Computed values

ZrWAg in P4/nmm, #129 by PBEsol -> energy of formation -0.03 eV/atom
RuRhPtAl3 in Amm2, #38, (001)-plane biaxial strain: +3%, cell clamped out of plane by HSE06 -> density of states within about 0.2 eV of the Fermi level 0.165 states/eV per atom, energy relative to the unstrained cell 35.25 meV/atom, mean in-plane stress, positive in tension 13.03 GPa
bismuth tin oxide (Bi2Sn2O7) in C2/m, #12 by B3PW91 -> theoretical smallest direct gap 3.377 eV
ScBiO3 in Cc, #9, biaxially strained by -3% in the (001) plane by PET-OMAD-S (machine-learned potential) -> lowest optical phonon at the zone centre (negative if imaginary) 21.71 cm⁻¹
Ga3Al3N4As2 in P3m1, #156 by PBEsol -> density of states within about 0.4 eV of the Fermi level 0.171 states/eV per atom
In6NP2As3 in P3m1, #156, biaxially strained by -2% in the (0001) plane by LC-ωPBE -> theoretical smallest direct gap 3.771 eV, energy relative to the unstrained cell 10.15 meV/atom, mean in-plane stress, positive in tension -3.499 GPa
silver aluminium diselenide (AgAlSe2) in P3m1, #156 by HSE03 -> theoretical band gap 1.67 eV; vs measured: AgAlSe2 (I-42d): band gap 2.55 eV
NbPtPd4 in P2/m by r2SCAN-L -> volume 15.6 Å³/atom